DFT results

half-Heusler NdPdBi by HSE06 (remark: 4f levels left out) → calculated smallest direct band-gap energy Eg,dir 0.66 eV
Mn₂Co₃Si (P6₃/mmc) by PBEsol → formation enthalpy -0.18 eV atom⁻¹
monoclinic wolframite scandium niobate by QSGW → minimum direct band gap (QSGW) 6.68 eV; vs observed: band gap = 4.8 eV (monoclinic wolframite-type, powder, UV-vis diffuse reflectance)
Mn₂Ga₃ (P3̄m1) by r2SCAN → bulk elastic modulus 78 GPa